r2SCAN+rVV10 predicts that Zn2AsI [I-42d] has a density of 5.15 g/cm³, an energy above competing phases of 4 meV/atom and a cohesive energy of 2.34 eV/atom.

r2SCAN meta-GGA gives interstitial N in TaV5C4 [C2/m] a binding energy of one added N atom of 2.58 eV, a volume that one added N atom takes up of 2.8 Å³ and a change of the cell's net moment with one N atom added of 0.00 μB.

r2SCAN meta-GGA gives the (100) surface of HoAuPb [F-43m] a work function of 3.66 eV.

r2SCAN+D4 gives Ag2ICl4 [C2/m] a net magnetic moment of 0.00 μB per atom.

r2SCAN meta-GGA predicts that the (011) surface of Sr2VCl6 [P21/c] has a surface energy of 0.31 J/m².

r2SCAN meta-GGA predicts that the (321) Pu2C3-type Y2C3 surface has a surface energy of 1.28 J/m².

r2SCAN meta-GGA gives Cu2GeSeS2 [Cc] a density of 4.91 g/cm³, an energy above competing phases of 2 meV/atom and a cohesive energy of 3.73 eV/atom.

r2SCAN+rVV10 gives a neutral Te-site vacancy in OsY4Te [Pnma] a change of the net moment by a vacancy of 1.33 μB.

r2SCAN+rVV10 predicts that Ir4Sn5 [P-4c2] has a volume of 19.8 Å³ per atom.

rev-vdW-DF2 predicts that the (0001) In3Se4 surface [R-3m] has a work function of 5.35 eV.

r2SCAN meta-GGA predicts that ScNi5 [P6/mmm] has a shear modulus of 86 GPa and a Young's modulus of 222 GPa.

HSE06 hybrid DFT gives CsKCl2O8 [R-3m] a computed band gap of 7.88 eV.

r2SCAN+rVV10 gives the (110) HgLa2Sb4 surface [P-4m2] a surface energy of 0.83 J/m².

HSE06 hybrid DFT predicts that W8Al15PtO48 [C2] has a volume of 9.4 Å³ per atom.

r2SCAN meta-GGA gives Mo2MgO4 [I-4m2] a formation energy of -2.10 eV per atom.

the study of a defect (r2SCAN, against HSE06's band edges) predicts that an interstitial H atom in Sn2GeSi [I-42d] has a defect's formation energy in mid-gap, under the growth that favours it of 1.85 eV.

r2SCAN meta-GGA gives IrYSi [Pnma] a root-mean-square Fermi velocity of 3.85 10⁵ m/s, a plasma frequency along a of 2.12 eV, a plasma frequency along b of 3.04 eV and a plasma frequency along c of 2.70 eV.

r2SCAN+rVV10 predicts that the (210) surface of HgCd3Te4 [P-43m] has a surface energy of 0.37 J/m².

r2SCAN meta-GGA predicts that In4La3Ge [I4/mcm] has a density of 6.87 g/cm³, an energy above competing phases of 10 meV/atom, a cohesive energy of 3.89 eV/atom and a states at Fermi level of 0.72 per eV per atom.

r2SCAN meta-GGA gives the (211) surface of V6GeSi [Pm-3] a surface energy of 2.50 J/m².

DD-r2SCANH with spin-orbit coupling predicts that WAg2Se4 [I-42m] has an excess of the least direct gap over the band gap by DD-r2SCANH of 0.32 eV.

r2SCAN meta-GGA gives Heusler GaMnCo2 [Fm-3m] a formation energy of -0.22 eV per atom. In experiments on it, the formation enthalpy is -120 kJ/mol (powder, 298 K, high-temperature direct synthesis calorimetry).

HSE06 with spin-orbit coupling where it matters, at 300 K gives MoBi6O12 [R-3] a density-of-states mass of the electrons in HSE06 of 0.93 mₑ.

the study of adsorption in BEEF-vdW (on RPBE's structures) predicts that the (11-20) NiHf6Sb2 surface [P-62m] has a spread of the adsorption energy of O over BEEF-vdW's ensemble of 0.26 eV.